In experiments on NbPt2 (Immm), the volume is 15.60 Å³/atom (diffraction). Within r2SCAN, NbPt2 (Immm) is found to have a V/N of 15.8 Å³ per atom.